Computed values

Task: estimate the SevenNet-0 (machine-learned potential) result for hexagonal Hf3In (space group P6_3/mmc).
Answer: cell volume per atom 22 Å^3/atom

Q: What does PBEsol give for Zn3Se2Te (space group P63mc)?
A: The Voigt–Reuss–Hill shear modulus is 26.04 GPa, the modulus of elasticity (Hill average) is 68.05 GPa, the single-crystal elastic constant C11 is 94.98 GPa and the single-crystal elastic constant C12 is 43.55 GPa.

Task: estimate the r²SCAN result for a Sr dopant on a Mo site in A15 Mo3Si (1 out of 24).
Answer: DOS within ~0.4 eV of E_F 0.485 states/eV per atom

Q: What does HSE12s give for the (10-11) surface plane of rhombohedral WPd4 (space group R-3m) (9.5 Å thin film)?
A: The calculated band-gap energy is 0.0 eV.

Q: What does MS2 give for tetragonal ordered In0.5Al0.5Bi (space group I-42d)?
A: The calculated HOMO-LUMO gap is 0.045 eV.

Q: What does PBEsol give for rhombohedral Ni2CuAl4 (space group R-3m) (remark: without LO-TO splitting)?
A: The top zone-centre optical mode is 355 cm^-1.

Task: estimate the PBEsol result for a neutral vacancy on the O sublattice (site 1 of 2) in monoclinic LuH2O2Cl (space group P2_1/m) (24-atom cell, μ_i = μ_i(pure element)).
Answer: ΔE_f 4.3 eV

Task: estimate the TASK result for monoclinic ordered Mg0.4Hg0.6S0.2Se0.8 (space group Cm).
Answer: calculated band-gap energy 0.8 eV

Task: estimate the r2SCAN+D3(BJ)-ATM result for neutral antisite vanadium on the I sublattice in trigonal NbVI6 (space group P-31m) (24-atom simulation cell) (remark: doubtful: the cell isn't fully relaxed).
Answer: calculated width of the largest electronic gap close to E_F 0.262 eV and calculated HOMO-LUMO gap 0.262 eV

Task: estimate the r2SCAN+rVV10 result for CaSc4NiO8 (space group R3m).
Answer: largest atomic spin magnetic moment 1.666 μ_B

Q: What does r²SCAN give for As substituting for Si in Mg2SiO4 (space group Fd-3m) (1 in 8)?
A: The energy of substitution is 6.6 eV.

Task: estimate the PBEsol result for Ca2Mg10AlIn2Ga (space group C2).
Answer: mass per unit volume 2.921 g/cc, average nearest-neighbor distance ⟨d_NN⟩ 2.949 Å, mean interatomic distance between gallium and its 9 nearest neighbouring atoms 3.005 Å and mean interatomic distance between aluminum and its 9 nearest neighbouring atoms 3.028 Å

Task: estimate the PBEsol result for a neutral vacancy on the Ti sublattice in orthorhombic TiSnS4 (space group P222_1) (24-atom simulation cell).
Answer: avg. 1NN radial relaxation around the defect (+ outward, − inward) -0.517 Å and maximum atomic displacement in the host lattice 1.373 Å

Q: What does SevenNet-l3i5 (machine-learned potential) give for hexagonal Li3Sb (space group P63/mmc)?
A: The cell volume per atom is 20 Å^3/atom.
Experimentally, Li3Sb (P63/mmc) has a volume of 19.88 Å³/atom (diffraction).

Q: What does optB88-vdW give for a Sn dopant on an In site in trigonal ordered In0.25Ga0.5Al0.25P (space group P3m1) (1 out of 4) (remark: doubtful: it includes the strain energy of another functional's geometry)?
A: The energy of substitution is 1.1 eV.

Q: What does r2SCAN+D3(BJ)-ATM+SOC give for a neutral vacancy on the Ta sublattice in hexagonal Zr3Ta2Ge3 (space group P6_3/mcm) (32-atom cell, μ_i = μ_i(pure element))?
A: The ΔE_f is 1.9 eV.